N2 Sc1 Y1 (P4/mmm, no. 123), 1/1 superlattice | GW (G₀W₀@HSE06) | calculated band gap: 1.1 eV
Al1 Ga2 Ir2 La1 Y1 (Cm, no. 8), 1/1 superlattice | PBEsol | calculated band gap: 0.0 eV
orthorhombic Ti₃Sn | BEEF-vdW | calculated band gap: 0.0 eV
As1 Cd1 P1 Pb1 (I2₁2₁2₁, no. 24), 1/1 superlattice | HSE06 | calculated band gap: 0.0 eV
ordered NaSr₀.₅Ca₀.₅Sb (P-4m2, no. 115), 1/1 superlattice | QSGW | calculated band gap: 2.7 eV
C2 Hf1 N2 Ta1 Ti2 (C2/m, no. 12), 2/2 superlattice | HSE06 | calculated band gap: 0.0 eV
Au4 Cu1 In1 (Cmmm, no. 65) | HSE06 | calculated band gap: 0.0 eV
Mg1 Mn1 O8 W2 (P2, no. 3), 1/1 superlattice | HISS (remark: not the ground state) | calculated band gap: 4.0 eV
Pb1 Pt10 Sn1 (Pmma, no. 51), 2/2 superlattice | HSE06 | calculated band gap: 0.0 eV
Co1 Ge1 Sr2 (R3m, no. 160) | PBEsol | calculated band gap: 0.0 eV
Ge1 Li2 Te3 (Imm2, no. 44) | HISS | calculated band gap: 0.9 eV
As2 La1 P2 Sc3 (Cmm2, no. 35), 2/2 superlattice | HSE06 | calculated band gap: 0.0 eV
Al1 Ga3 Sr1 (I4mm, no. 107) | PBEsol | calculated band gap: 0.0 eV
MnNi5 (Amm2) | HSE06 | calculated band gap: 0.0 eV
Te2As2S, sheet, two layers, parallel, Te over S | v2-sregTM | calculated band gap: 0.9 eV
Heusler Co₂MnGa (Fm-3m, no. 225) | LDA | calculated band gap: 0.0 eV; vs measured: band gap = 0 eV (L2_1 full Heusler, metallic, no gap)
C1 Ge1 V2 (P6₃/mmc, no. 194) | HSE06 | calculated band gap: 0.0 eV; vs measured: band gap = 0 eV (MAX phase, a metal, no gap)
ordered CaCd₀.₅Zn₀.₅SeS (Pm, no. 6), 2/2 superlattice | HSE06 | calculated band gap: 2.7 eV
Al3 Co4 Si1 (P4/mmm, no. 123) | LDA | calculated band gap: 0.0 eV
Ti4Co (I4/m) | BLYP | calculated band gap: 0.0 eV
Al1 Nb1 Ru2 (P4/mmm, no. 123) | PBEsol | calculated band gap: 0.0 eV
As2 Ni1 Pt1 Yb1 (Cmme, no. 67), 1/1 superlattice | HSEsol | calculated band gap: 0.0 eV
As1 Au1 Sr1 (P6₃/mmc, no. 194) | PBEsol | calculated band gap: 0.0 eV
Ge1 S2 (P2₁/c, no. 14) | HSE12s | calculated band gap: 3.8 eV; vs measured: Ge1 S2 (amorphous): optical gap = 3.07 eV (298 K, Tauc gap)